Calculated properties

Mg1 Se4 Zn3 in P-43m, cubic by DFT-r2SCAN -> enthalpy of formation -0.99 eV per atom
Cd2Sn2AsP3 in C2, temperature: 900, bands: hse06, doping: 19 by r2SCAN's bands fitted to HSE06's (with spin-orbit coupling) -> Eg used (HSE06+SOC, < 0 for band overlap) 0.95 eV
AgHg2GaTe4 in I-42m by r2SCAN+rVV10 -> enthalpy of formation -0.23 eV per atom
Ba4 S5 Sn1 in I4, tetragonal by r2SCAN+rVV10 -> cell volume per atom 31.3 Å³ per atom
Mg1 Ni4 Pt1 in F-43m, cubic, (331) face by DFT-r2SCAN -> surface energy γ 1.89 J/m^2
Pb1 Se4 Tl2 Zr1 in C2/c, monoclinic by DFT-r2SCAN -> cell volume per atom 28.8 Å³ per atom [lab value: volume = 27.93 Å³/atom (296 K, diffraction)]
Co1 Nb3 in Pm-3n, cubic by DFT-r2SCAN (remark: the magnetic order is undecided) -> maximum magnetic moment on an individual atom 1.35 μB, saturation magnetisation μ_0M_s 0.00 T, magnitude of the spin polarisation P at the Fermi energy 0.00 %, min(E_non-FM) − EFM 0.0 meV per magnetic atom
Ge1 Si1 Sn2 in I-42d, tetragonal by DFT-r2SCAN -> net magnetization 0.00 μB/atom
B4 Fe2 Mn1 in Immm, orthorhombic by DFT-r2SCAN -> calculated density 6.28 g/cm³, ΔE vs. competing phases 31 meV per atom, cohesion energy 5.61 eV per atom, D(EF) 0.26 per eV per atom
cesium hexafluoroplatinate(IV) (Cs2PtF6) in P-3m1, trigonal by r2SCAN+rVV10 -> compression modulus 31 GPa
Ge1 Na2 O4 Zn1 in Pc, monoclinic by r2SCAN+rVV10 (remark: without LO-TO splitting) -> maximum zone-center phonon frequency (no LO-TO splitting) 780 1/cm
aluminium fluoride (AlF3) in Cmcm, orthorhombic, (110) face by DFT-r2SCAN -> E_vac − E_VBM 10.54 eV
Ga1 O1 Ti3 in Cmcm, orthorhombic, spin-orbit: if heavy by phonons alone in r2SCAN, at 300 K -> ρph(300 K) 54.62 μΩ cm, electron mean free path λ at 300 K (r2SCAN, with any SOC correction) 2.8 nm [lab value: resistivity = 160 μΩ cm (along c, 300 K)]
In1 Se2 Ta1 in P-6m2, hexagonal by r2SCAN+rVV10, from the optical spectrum -> Drude plasma energy ħω_p 3.55 eV
Mn3 Ni2 O8 in P6_3mc, hexagonal, temperature: 300 by r2SCAN+U+rVV10 (remark: without scattering by spins) -> maximum directional κL at 300 K from the r2SCAN+U phonon Boltzmann transport equation 12.71 W/m·K, κl,avg (300 K, isotopically pure, BTE, r²SCAN+U) 10.35 W/m·K, r2SCAN+U phonon thermal conductivity in the a direction at 300 K from Boltzmann transport theory 12.71 W/m·K, b-axis κL at 300 K from the phonon BTE with r2SCAN+U 12.71 W/m·K, c-axis lattice thermal conductivity at 300 K from the Boltzmann transport equation with r2SCAN+U 5.26 W/m·K
Fe3 Ga1 Ge2 in P6/mmm, hexagonal by r2SCAN+DMFT at 600 K with a fixed double counting -> DMFT-calculated visible light transmission (VLT) through a 10 nm metal layer 28 %, calculated paramagnetic-state gap in the dynamical mean-field theory calculation of optical properties 0.0 eV, ratio of DMFT to DFT optical spectral weight up to 0.5 eV 64 %, DMFT absorption coefficient at 5000 nm 29.0 per μm, R(5000 nm) from DMFT 82 %, α_sol (flat surface, DMFT) 46 %
K1 Nd3 Te4 in P6_3/mmc, hexagonal by r2SCAN+rVV10 (remark: 4f moments left out) -> net magnetization 0.00 μB/atom
Sb3AsTe3 in R-3m by r2SCAN+rVV10 -> net magnetization 0.00 μB/atom
Cs1 Nb1 S5 in P2_1/c, monoclinic by r2SCANh -> low-frequency dielectric constant 8.4
Cs2 Se4 Si1 in C2/m, monoclinic, (11-2) face by r2SCAN+rVV10 -> surface energy γ 0.25 J/m^2
LaBiSb in Cmce by r2SCAN+rVV10 -> calculated density 8.14 g/cm³, ΔE vs. competing phases 27 meV per atom, cohesion energy 4.18 eV per atom, D(EF) 0.26 per eV per atom
Mg3 Mo1 N4 in Pmn2_1, orthorhombic by r2SCAN with the gap of HSE06, with independent particles -> maximum principal index of refraction at λ = 532 nm 2.42
N5 Nb4 in I4/m, tetragonal, (130) face by DFT-r2SCAN -> WF 3.33 eV
Ag1 Pd5 Sc2 in Pbam, orthorhombic by DFT-r2SCAN -> elastic shear modulus 71 GPa, elastic modulus 184 GPa
Janus SnSeS in P3m1, trigonal by Boltzmann equation in r2SCAN+rVV10 -> fractional contribution of intermode tunnelling to κph at T = 300 K from the phonon Boltzmann equation in r2SCAN 1.00 %, max-to-min anisotropy ratio of the phonon thermal conductivity at 300 K from r²SCAN BTE calculations 6.40, lattice thermal conductivity along the least conductive direction at 300 K (BTE, r2SCAN) 1.87 W/m·K, average frequency-normalised phonon linewidth at 300 K (Boltzmann transport, r2SCAN) 2.10 %, average lattice thermal conductivity at 300 K (r2SCAN+rVV10) 8.6 W/m·K
CaMg2Ga2N4 in Cm by DFT-HSE06 -> largest principal value of the lattice thermal conductivity tensor at 300 K (HSE06, phonon BTE) 14.31 W/m·K
Ba3 In2 P4 in C2/c, monoclinic, (001) face by r2SCAN+rVV10 -> surface energy γ 0.68 J/m^2
In3 O6 Sn1 in R-3, rhombohedral by Boltzmann equation in r2SCAN -> fractional contribution of intermode tunnelling to κph at T = 300 K from the phonon Boltzmann equation in r2SCAN 10.21 %, average frequency-normalised phonon linewidth at 300 K (Boltzmann transport, r2SCAN) 3.33 %
Ba1 I4 Sn1 in P2/c, monoclinic by DFT-HSE06 -> calculated bandgap energy 3.17 eV
Cs2 Mn1 Te2 in Ibam, orthorhombic by Boltzmann equation in r2SCAN+rVV10 (remark: without scattering by spins) -> max-to-min anisotropy ratio of the phonon thermal conductivity at 300 K from r²SCAN BTE calculations 2.56, lattice thermal conductivity along the least conductive direction at 300 K (BTE, r2SCAN) 0.45 W/m·K, average lattice thermal conductivity at 300 K (r2SCAN+rVV10) 0.712 W/m·K
Mn1 O6 Si2 Zn1 in C2/c, monoclinic by DFT-r2SCAN -> compression modulus 95 GPa
Heusler TbCu2In by DFT-r2SCAN (remark: 4f levels left out) -> calculated bandgap energy 0.00 eV